Calculated properties

SnAg2Rb2Te4 (Fmm2, #42) / PBEsol, with HSE06's band energies / hole momentum relaxation time 19 fs / hole mobility along the highest-mobility axis (full matrix elements) 52 cm²/Vs / magnitude of the Seebeck coefficient at a hole concentration of 10¹⁸ cm⁻³ in that model 460 μV/K / valence-band DOS mass m*_DOS based on HSE06 band energies 0.72 m0 / weighted electron mobility μ(m*_DOS/me)^(3/2) 28 cm²/Vs / product of the hole mobility and the 3/2 power of the relative DOS effective mass 31 cm²/Vs
α-Cu2BaSe2 / r2SCAN+rVV10 / phononic thermal conductivity κph parallel to the crystallographic a axis at 300 K from the BTE at the r2SCAN level 0.75 W/mK / κL along b at 300 K (r2SCAN, phonon BTE) 1.01 W/mK / lattice thermal conductivity along the c axis at 300 K (BTE, r2SCAN) 0.81 W/mK / phonon mean-free-path at a normalised accumulated thermal conductivity of 0.5 at 300 K (Peierls–Boltzmann equation, r²SCAN) 13.4 nm / lattice contribution to the thermal conductivity at 300 K (directional average, single isotope per element, r2SCAN + BTE) 0.86 W/mK / relative weight of four-phonon processes in the scattering of heat-conducting phonons at 300 K (r2SCAN Boltzmann transport) 14.0 % [measured: thermal conductivity = 0.68 W/(m K) (polycrystal, 94% dense, 295 K, laser flash), thermal conductivity = 1.06 W/(m K) (polycrystal, 97% dense, 303 K, laser flash)]